compound, symmetry, case, functional, remark, result, experiment
monoclinic IrSTe, No. 8, -, PBE, -, DOS near EF (about ±0.2 eV) 0.257 states/eV per atom, -
cubic BaIn intermetallic, No. 221, -, vdW-DF-cx, -, DOS near EF (about ±0.2 eV) 0.800 states/eV per atom; average band velocity magnitude at EF 5.221 10⁵ m/s, -
TaWS2Se2, P3m1, -, PBE+D3(BJ), -, DOS near EF (about ±0.2 eV) 0.427 states/eV per atom, -
AlCNi3, Pm-3m, -, PBEsol, -, DOS near EF (about ±0.2 eV) 0.405 states/eV per atom, -
cubic copper dialuminide, No. 225, keeping the AuAl2 lattice, PBE, -, DOS near EF (about ±0.2 eV) 0.341 states/eV per atom; average band velocity magnitude at EF 10.68 10⁵ m/s; GH 36.26 GPa; E_VRH 85.57 GPa; elastic stiffness constant C11 79.81 GPa; elastic stiffness constant C12 26.91 GPa, "unstrained CuAl2 (I4/mcm): shear modulus 41.4 GPa (4.2 K, ultrasonic pulse-echo); unstrained CuAl2 (theta phase, I4/mcm): Young's modulus 109.9 GPa (4.2 K, pulse-echo-overlap ultrasound)"
SnPbZrNbO6, Imm2, -1.5% uniaxial strain along [100], PBEsol, -, DOS near EF (about ±0.2 eV) 0.260 states/eV per atom; strain energy 0.909 meV per atom; uniaxial stress (tension positive) -1.073 GPa, -
LaGa2, P6/mmm, -, PBE, -, DOS near EF (about ±0.2 eV) 0.528 states/eV per atom; average band velocity magnitude at EF 4.793 10⁵ m/s, -
Sr2BiNbO6, P4/mmm, -, PBEsol, -, DOS near EF (about ±0.2 eV) 0.127 states/eV per atom, -
cubic magnesium gallium carbide Mg3GaC, No. 221, -, RPBE+SOC, -, DOS near EF (about ±0.2 eV) 0.333 states/eV per atom, -
rhombohedral lithium actinium mercury germanide LiAc4HgGe2, No. 166, +3% [0001] uniaxial strain, r2SCAN, -, DOS near EF (about ±0.2 eV) 0.867 states/eV per atom, -
orthorhombic Sn3SiGe2, No. 44, +1% biaxial strain parallel to (001), PBEsol, doubtful, DOS near EF (about ±0.2 eV) 0.094 states/eV per atom, -
orthorhombic CoNiGeSi, No. 26, under +3.6% shear between [001] and [100], PBEsol, -, DOS near EF (about ±0.2 eV) 0.350 states/eV per atom, -
orthorhombic Hf3Zr intermetallic, No. 25, -2.4% biaxial strain parallel to (010), r2SCAN, -, DOS near EF (about ±0.2 eV) 0.702 states/eV per atom; average band velocity magnitude at EF 3.586 10⁵ m/s, -
hexagonal CoPd intermetallic, No. 187, keeping the CoFe lattice, PBE, -, "DOS near EF (about ±0.2 eV) 0.785 states/eV per atom; average band velocity magnitude at EF 4.091 10⁵ m/s; spin polarization near EF -68.27 %; highest spin magnetic moment among all atomic sites 1.683 μ_B; isotropically averaged Drude plasma energy 7.077 eV; bare in-plane plasma frequency ωp,ab 7.404 eV", "unstrained CoPd (phase not stated): ordered moment 2 μB (for Co, neutron diffraction)"
LaCu2In, Fm-3m, -1.5% uniaxial strain along [111], WC, -, DOS near EF (about ±0.2 eV) 0.379 states/eV per atom; average band velocity magnitude at EF 5.294 10⁵ m/s; strain energy 1.532 meV per atom; uniaxial stress (tension positive) -1.728 GPa, -
orthorhombic tungsten vanadium oxide WVO4, No. 65, +1% biaxial strain parallel to (001), PBE, -, DOS near EF (about ±0.2 eV) 0.603 states/eV per atom; strain energy 3.004 meV per atom; average in-plane stress (tensile positive) 4.750 GPa, -